* CuPt-ordered In2SbAs (space group R3m): PET-OMat-S (machine-learned potential) volume per atom 33.1 Å³/atom
* Y2Cl3 (space group C2/m): DFT (r2SCAN) computed minimum direct energy gap 1.059 eV [experiment: optical gap 1.14 eV (at room temperature, from optical reflectance, on a pressed powder)]